formula, symmetry, system, method, computed minimum direct energy gap [eV], observed
3R-WS2, R3m, -1.5% biaxial strain in the (0001) plane, HSE06@PBE, 2.721, "unstrained WS2 (3R, R3m): smallest direct gap = 2.06 eV (77 K, A exciton transition energy, exciton binding not added)"
wurtzite BP, P63mc, -, HSE03, 3.421, "BP (F-43m): smallest direct gap = 4.25 eV (film, photo- and electroreflectance)"
rhombohedral LiAlTe2, R3m, -, PBEsol, 0.353, -
trigonal MgZnSe2, P3m1, -1% uniaxial strain along [1-100], PBE, 1.535, -
sinoite (Si2N2O), -, "-3% biaxial strain in the (010) plane, other dimensions held", HSE06, 7.219, -
hexagonal RbCa4AsO3, P-6m2, -0.8% uniaxial strain along [0001], HSE06@PBE, 2.396, -
trigonal MgCdZn2O4, P3m1, -, HSE06@PBE, 1.906, -
orthorhombic Zr4HfO10, Immm, at 3 GPa, r2SCAN, 4.064, -
trigonal MgPbSSe, P3m1, -, LDA, 1.643, -
tetragonal LiH2N, -, -, r2SCAN, 4.078, -
Mg5Cd2O7, C2/m, -, HSE06, 4.061, -
MgZnGeO4, Imma, -, AM05, 2.002, -